Calculated properties

Q: What does DFT (PBE) give for t-HfO2?
A: The volume is 11.3 Å³ per atom.
When HfO2 (P21/c) is measured, the volume is 11.53 Å³/atom (diffraction).

Q: What does DFT (PBEsol) give for Si2CGe in Pm (-0.75% (001) biaxial strain)?
A: The volume is 14.7 Å³ per atom.